Simulation summary

crystal	space group	case	functional	remark	result	experiment
hexagonal Al1 Bi2 O6 Sc1	No. 187	-	PBEsol	-	theoretical electronic band gap 1.1 eV	-
cubic O4 S1 Zn1	No. 216	-	r2SCANh	-	theoretical direct gap E$_{g}$,dir 5.923 eV	-
ZrCuSiAs	P4/nmm	-	r2SCAN	-	atomic volume 16 Å³/atom	-
Hf1 Se2 Sn1 Te2	-	atomically thin sheet, with the lattice vectors of HfTiSe$_{2}$Te$_{2}$	HSE03	-	theoretical electronic band gap 0.0 eV	-
tetragonal SrTiO$_{3}$	No. 140	biaxially strained by -1% in the (001) plane	GLLB-SC	doubtful	hole effective mass (harmonic mean over directions) 1.984 m_0	-
HfSiGe2	P3m1	-	PBE	-	E$_{f}$ 0.3 eV/atom	-
SnS2	Fd-3m	-0.5% biaxial strain in the (001) plane	PBE	-	lowest optical phonon frequency at Γ (imaginary shown as negative) 59.38 cm-1	-
hexagonal Ga1 In1 O3	No. 194	biaxially strained by +1.6% in the (0001) plane	r2SCAN	-	hole effective mass (harmonic mean over directions) 1.547 m_0; strain energy E$_{s}$ 5.631 meV atom⁻¹; ⟨σ$_{∥}$⟩ (tension positive) 4.742 GPa	-
Cu1 O2 Sn1	-	atomically thin sheet, +0.8% uniaxial strain along the shortest lattice vector	PBE	-	theoretical electronic band gap 0.0 eV	-
TiSi3O8	P3m1	+1.5% biaxial strain in the (10-10) plane	GLLB-SC	-	hole effective mass (harmonic mean over directions) 1.839 m_0	-
normal spinel MgGa$_{2}$O$_{4}$	-	ε$_{biax}$ = -3% in the (001) plane, all other strains zero	PBEsol	-	strain energy E$_{s}$ 24.99 meV atom⁻¹; ⟨σ$_{∥}$⟩ (tension positive) -13.14 GPa	-
monoclinic Al1 B3 N4	No. 12	biaxially strained by +0.5% in the (001) plane	LDA	-	theoretical electronic band gap 2.7 eV	-
monoclinic Ga1 N2 Sc1	No. 12	-	PBE	-	theoretical direct gap E$_{g}$,dir 1.451 eV	-
monoclinic O4 Si1 Sn1	No. 3	-	PBEsol	-	hole effective mass (harmonic mean over directions) 5.313 m_0	-
D022 HfAl3	I4/mmm	-	PBE	-	E$_{f}$ -0.4 eV/atom	-
cubic Mn1 Se1	No. 225	-	PBEsol	not the ground state; without LO-TO splitting	highest phonon wavenumber at q = 0 (without LO–TO splitting) 191 cm-1	-
tetragonal Co1 Fe1 Mn2 Ni12	No. 139	-	PBEsol	-	atomic volume 11 Å³/atom	-
monoclinic O5 Pb1 W1	No. 7	-	PBE	-	mean bond length between the Pb site and its 5 nearest neighbours 2.200 Å	-
orthorhombic Ag8 Au1 In2 Sb1	No. 38	-	PBE	-	atomic volume 20 Å³/atom	-
cubic Ru	No. 225	-	PBE	-	DOS within ~0.2 eV of E$_{F}$ 1.115 states/eV per atom; ⟨v$_{F}$⟩ 6.645 10⁵ m/s; G$_{VRH}$ 182.4 GPa; Hill-averaged Young's modulus 456.9 GPa; elastic modulus C$_{11}$ 468.5 GPa; elastic modulus C$_{12}$ 226.9 GPa	Ru (P63/mmc): Young's modulus 430 GPa; Ru (hcp, P63/mmc): shear modulus 173 GPa (298 K, annealed)
hexagonal Fe1 S1 Te1 Ti6	No. 174	-	LDA	-	theoretical electronic band gap 0.0 eV	-
B2 CoAl	-	uniaxial ε_[001] = +2.25%, ε$_{⊥}$ = 0	PET-MAD-S 1.6 (machine-learned potential)	-	lowest optical phonon frequency at Γ (imaginary shown as negative) 339.5 cm-1	-
S2 W1	-	atomically thin sheet, +3% equibiaxial in-plane strain	r2SCAN	-	strain energy E$_{s}$ 28.98 meV atom⁻¹; average in-plane stress (tensile positive) 5.147 N/m	-
tetragonal O2 V1	No. 141	-	r2SCAN	-	atomic volume 11 Å³/atom	O2 V1 (P21/c): volume 9.84 Å³/atom (diffraction)